Computed values

SnGe5Si2 (P3m1), P3m1 order with 10% unlike pairs by GFN1-xTB (tight binding) => theoretical energy gap 0.00 eV
tetragonal O2Ti (P4_2/mnm), on the lattice of SnO2 by DFT (PBEsol) => theoretical energy gap 1.53 eV; vs experiment: unstrained O2Ti (rutile, P42/mnm): band gap 3.0 eV (direct)
TaNbMo2Co12 (P-6m2), +1% biaxial strain in the (0001) plane by DFT-LDA => theoretical energy gap 0.00 eV
monoclinic FeGe2Mn (P2_1), -1.6% uniaxial strain along [100] by r2SCAN meta-GGA => theoretical energy gap 0.00 eV
rhombohedral BaMgSe2 (R-3m), at 6 GPa by GW (G0W0 from PBEsol) => theoretical energy gap 2.49 eV
tetragonal CaNi2P2 (I4/mmm), +3.6% uniaxial strain along [001] by WC => theoretical energy gap 0.00 eV
CdSe, sheet by DFT (PBEsol) => theoretical energy gap 0.37 eV
trigonal MoSTe (P3m1), +1.5% biaxial strain in the (0001) plane by LAK => theoretical energy gap 0.00 eV
monoclinic Cd2GaInO8Sc2 (C2/m), -3% biaxial strain in the (010) plane, other dimensions held by SCAN => theoretical energy gap 2.41 eV
rhombohedral LuO3Sc (R3m) by DFT (PBEsol) (remark: doubtful) => theoretical energy gap 3.03 eV
Hf3TiO8 (P2/m), at 3 GPa by DFT (PBE) => theoretical energy gap 2.33 eV
Al2ScN3 (P3m1), +4.5% uniaxial strain along [1-100], other dimensions held by HSE03 => theoretical energy gap 4.14 eV
hexagonal BaLa3SSb3 (P-6m2) by DFT (PBEsol) => theoretical energy gap 0.39 eV
monoclinic O6V2Zn (C2), at 10 GPa by HSE06+D3(BJ) => theoretical energy gap 3.45 eV; vs experiment: O6V2Zn (C2): optical gap 2.09 eV (from a Tauc plot for an indirect gap, at an unstated temperature, by diffuse reflectance, on a powder)
Ge2HfSnO6 (P4/mmm) by DFT (PBE) => theoretical energy gap 1.41 eV
InTe, nanosheet, on the lattice of InSe by PBE0@PBE => theoretical energy gap 2.86 eV
CsAgO (I4/mmm) by DFT (PBE) => theoretical energy gap 1.45 eV
orthorhombic Bi2K4Zn (C222_1) by SCAN => theoretical energy gap 0.68 eV
cubic H6Mg2Os (Fm-3m), +1.5% biaxial strain in the (111) plane by HSE06@PBE => theoretical energy gap 4.58 eV
In2Ga4Se3S3, sheet by DFT (PBE) => theoretical energy gap 2.03 eV
orthorhombic Ge2SiSn3 (Imm2), -1% biaxial strain in the (001) plane by DFT-LDA => theoretical energy gap 0.00 eV
tetragonal CaO9Ru3Sr2 (P4/mmm) by HSE03 => theoretical energy gap 0.00 eV
hexagonal CuO2Sc (P6_3/mmc), on the lattice of CuInO2 by HSEsol => theoretical energy gap 3.75 eV; vs experiment: unstrained CuO2Sc (phase not stated): optical gap 3.3 eV
orthorhombic GeO8SiSn2 (Pmmm) by r²SCAN+rVV10 => theoretical energy gap 1.60 eV
tetragonal CaO4Sr (I422), +3% uniaxial strain along [001] by vdW-DF2 => theoretical energy gap 2.22 eV
B2 CoFe, +2.4% uniaxial strain along [001] by DFT-LDA => theoretical energy gap 0.00 eV; vs experiment: unstrained CoFe (phase not stated): band gap 0 eV (metallic, no gap)
HfAsI (P3m1), +1% biaxial strain in the (0001) plane by HSE06 hybrid DFT => theoretical energy gap 2.08 eV
hexagonal BiCd2Cl (P-6m2) by WC => theoretical energy gap 0.00 eV
tetragonal Ba2HfO6Pb (P4/mmm), -0.75% biaxial strain in the (001) plane by HSE06@PBE (remark: doubtful: the step to a band edge, which was taken from another method's bands, may not hold here) => theoretical energy gap 1.94 eV
trigonal HfS6SnTa (P3m1), at 4 GPa by PBE+D3(BJ) => theoretical energy gap 0.00 eV
orthorhombic O6Si2Ti (C222) by GW (G0W0 from PBE) => theoretical energy gap 7.04 eV
orthorhombic Al3Ga5N8 (Pmm2) by r2SCAN meta-GGA => theoretical energy gap 2.30 eV